DFT results

With HSE03, we obtain for the (110) surface of Cr4Al in I4/m, #87 (t_film = 13.6 Å) a calculated band-gap energy of 0.00 eV.
Calculations on CrC in Cmcm with mBEEF yield a density of states within about 0.4 eV of the Fermi energy of 0.547 states/eV per atom.
With r2SCAN, we obtain for a Li substitutional on Ga (site 3 of 3) in Y2Au3Ga4Al in C222, #21 (1/12 substitution) a substitution energy of 0.73 eV.
With r2SCAN, we obtain for Li substituting for Mo in MoAl5 in R-3c (1 in 8) a unit-cell edge length a of 4.906 Å, a unit-cell edge length c of 26.34 Å, an average distance from the dopant site to its 12 nearest neighbors of 2.808 Å and a volume change per atom of 0.625 %.
With r2SCAN, we obtain for Au substituting for Co in Co2CuSi2 in P4/mbm (1 in 12) a unit-cell edge length a of 6.632 Å, a unit-cell edge length c of 2.589 Å, an average distance from the dopant site to its 13 nearest neighbors of 2.645 Å and a volume change per atom of 3.328 %.
With r2SCAN, we obtain for a neutral Ca-on-La antisite defect in CaLa2CoO6 in R-3, #148 (30-site supercell) a mean outward relaxation of the nearest neighbours around the defect of -0.011 Å and a displacement d_max of the most displaced host atom of 0.094 Å.
With AM05, we obtain for TeSeO4 in C222_1, #20 an average volume per atom of 14.5 Å3/atom. When TeSeO4 (P1) is measured, the volume is 15.14 Å³/atom (diffraction).
With PBEsol, we obtain for the (001) surface of Cr3Co in Cmcm, #63 (t_film = 4.0 Å) (remark: doubtful) a surface energy of 3.04 J m-2.
Calculations on Mo substituting for Nb in Hf2NbWC4 in P-1 (1 in 4) with AM05 yield a density of states within about 0.4 eV of the Fermi energy of 0.298 states/eV per atom.
With r2SCAN, we obtain for Ti3Al in I4/mmm, #139 an average volume per atom of 16.6 Å3/atom. In the lab, Ti3Al (P63/mmc) shows a volume of 16.72 Å³/atom (300 K, diffraction).
Calculations on an Au substitutional on Cu in HfCu2 in P6/mmm, #191 (1/24 substitution) with r2SCAN yield a unit-cell edge length a of 4.254 Å, a unit-cell edge length c of 2.860 Å, an average distance from the dopant site to its 3 nearest neighbors of 2.539 Å and a volume change per atom of 1.124 %.
Calculations on the (100) surface of La3GeN in P4/mbm, #127 (t_film = 7.0 Å) with r2SCAN+rVV10+SOC yield a surface energy of 0.89 J m-2.
With BEEF-vdW, we obtain for BaPd2Au4 in I4/mmm, #139 a density of states within about 0.2 eV of the Fermi energy of 0.343 states/eV per atom.
With r2SCAN, we obtain for Ta3V3SiGe2 in P-62m, #189 a longitudinal wave velocity of the polycrystalline aggregate of 5.745 km s⁻¹, a S-wave velocity of the polycrystalline material of 3.281 km s⁻¹ and a ΘD (elastic) of 439.2 K.
Calculations on an Al substitutional on Ge (site 5 of 8) in Sn3Ge8Si in Pmm2, #25 (1/16 substitution) with r2SCAN yield a calculated energy gap between occupied and unoccupied states of 0.000 eV.
With r2SCAN+D3(BJ), we obtain for HfZr2TiSe8 in C2/m, #12 a heat of formation of -1.48 eV/atom.
With HSE06, we obtain for K2LiAg3V2O8 in P-4, #81 a ρ_calc of 4.359 g/cc, a mean NN distance of 1.978 Å, a unit-cell edge length a of 5.555 Å, a unit-cell edge length c of 7.883 Å, an Ag–neighbour distance averaged over the 4 closest atoms of 2.341 Å and a Li–neighbour distance averaged over the 4 closest atoms of 2.070 Å.
With HSE06, we obtain for Pb4SnSe3Te2 in Cm, #8 a calculated band-gap energy of 0.55 eV.
With r2SCAN, we obtain for Ta2NbMoTe8 in Imm2, #44 (remark: doubtful: it includes the strain energy of another functional's geometry) a heat of formation of -0.39 eV/atom.
With HSE06, we obtain for a Ti substitutional on vanadium in β-BaV2P4O14 (1/4 substitution) a substitution energy of -0.90 eV.
With MACE-MPA-0 (machine-learned potential), we obtain for the (100) surface of BaScAu in P4/nmm, #129 (t_film = 7.2 Å) a surface energy of 0.56 J m-2.
Calculations on the (001) surface of AgCu3In in P-1, #2 (t_film = 18.2 Å) with HSE06 yield a workfunction of 4.32 eV.
Calculations on the (100) surface of AuCu5 in Cmmm (5.5 Å film) with r2SCAN+SOC yield a density of states within about 0.2 eV of the Fermi energy of 0.384 states/eV per atom.
Calculations on a Si substitutional on P (site 1 of 2) in In6P2As3Sb in P1, #1 (1/4 substitution) with r2SCAN yield a substitution energy of 1.51 eV.
Calculations on the (001) surface of Sc2TiO5 in Cmcm (10.0 Å film) with PBEsol yield an IP of 7.40 eV.
With evGW0@r2SCAN, we obtain for the (001) surface of Li2O in P4_2/mnm, #136 (t_film = 4.6 Å) (remark: doubtful) a calculated minimum direct band gap of 6.069 eV.
Calculations on a Rh substitutional on Co in Nb3Co in Pm-3n, #223 (1/8 substitution) with r2SCAN yield a unit-cell edge length a of 5.070 Å, an average distance from the dopant site to its 12 nearest neighbors of 2.862 Å and a volume change per atom of 0.713 %.
With r2SCAN, we obtain for Ta4Nb3 in R-3m, #166 a unit-cell edge length a of 4.676 Å, a unit-cell edge length c of 19.99 Å, a ρ_calc of 13.19 g/cc, a mean NN distance of 2.836 Å and a minimum distance between any two atoms of 2.816 Å.
Calculations on GeSb3Se6 in P1, #1 with r2SCAN+D3(BJ) yield a density of states within about 0.4 eV of the Fermi energy of 0.276 states/eV per atom.
Calculations on Na2Pb2S3 in C2/m, #12 with PBEsol yield an electron effective mass m* of 0.49 m_e.
With SG4, we obtain for a neutral native F interstitial in Sc4C2F in R-3m, #166 (28-site supercell) (remark: doubtful: the cells may differ in a second way, such as a distortion that only some of them made, so their differences needn't come from the stated change) a density of states within about 0.4 eV of the Fermi energy of 0.441 states/eV per atom.
Calculations on a neutral Mg vacancy (next to 1 Ir, 3 Mg and 3 Pd) in Mg6IrPd2 in P-3m1, #164 (36-atom cell, μi = μi(pure element)) with PBEsol yield a formation energy of 0.56 eV.